DFT results

At the RS-DDH level, rhombohedral Lu2ScAlO6 [R3, no. 146] shows a computed max. energy gap near EF of 6.712 eV and a computed gap between the highest occupied and lowest unoccupied levels of 6.712 eV.
According to LDA, Al incorporated on the Mg sublattice (next to 2 S and 2 Te) in monoclinic Mg2Zn2S3Te [Cm, no. 8] (25% Al substitution) has a computed max. energy gap near EF of 1.508 eV and a computed gap between the highest occupied and lowest unoccupied levels of 0.000 eV.
According to PBEsol, In incorporated on the Ga sublattice (site 1 of 2) in orthorhombic Ga3AlP4 [C2221, no. 20] (1 in every 12 substituted) has a computed max. energy gap near EF of 1.476 eV and a computed gap between the highest occupied and lowest unoccupied levels of 1.476 eV.
At the DSH level, hexagonal YGaO3 [P63cm, no. 185] shows a computed max. energy gap near EF of 6.094 eV and a computed gap between the highest occupied and lowest unoccupied levels of 6.094 eV.
According to HSE06, Ge substituting for S in alpha-SnS [Pnma] (1 in 16) has a computed max. energy gap near EF of 0.504 eV and a computed gap between the highest occupied and lowest unoccupied levels of 0.000 eV. When undoped SnS (orthorhombic, Pnma) is measured, the band gap is 1.1 eV (approximate).
According to HSE06, a neutral Br-on-I antisite in monoclinic KIBr6 [C2/m, no. 12] (40-atom supercell) (remark: doubtful: the k-points may have missed a band edge, or a crossing of bands) has a computed max. energy gap near EF of 2.442 eV and a computed gap between the highest occupied and lowest unoccupied levels of 2.442 eV.
According to evGW0@r2SCAN, Zr incorporated on the Al sublattice in monoclinic aluminum orthoniobate (1 in every 6 substituted) has a computed max. energy gap near EF of 3.999 eV and a computed gap between the highest occupied and lowest unoccupied levels of 1.268 eV.
At the HISS level, a neutral Mg monovacancy in tetragonal MgZnO2 [P-4m2, no. 115] (32-atom supercell) (remark: doubtful) shows a computed max. energy gap near EF of 1.531 eV. Experimentally, MgZnO2 (alloy, P63mc) has a band gap of 4.5 eV (film).
According to HSE06, a neutral Se interstitial in monoclinic Cd5SSeTe3 [Cm, no. 8] (30-atom supercell) has a computed max. energy gap near EF of 1.212 eV and a computed gap between the highest occupied and lowest unoccupied levels of 1.212 eV.
According to HSE06, As incorporated on the Si sublattice (site 2 of 4) in triclinic Sn2GeSi2 [P1, no. 1] (1 in every 12 substituted) has a computed max. energy gap near EF of 0.594 eV and a computed gap between the highest occupied and lowest unoccupied levels of 0.000 eV.
At the HISS level, a neutral Y-on-W antisite in monoclinic NaYCoWO6 [P21, no. 4] (40-atom supercell) (remark: doubtful) shows a computed max. energy gap near EF of 3.441 eV.
At the HSE06 level, Bi incorporated on the Mn sublattice in trigonal CsLaMnCl6 [P312, no. 149] (1 in every 6 substituted) shows a computed max. energy gap near EF of 2.828 eV, a computed gap between the highest occupied and lowest unoccupied levels of 0.897 eV, a total magnetic moment per cell of 26 μ_B and a largest on-site spin moment of 4.581 μ_B.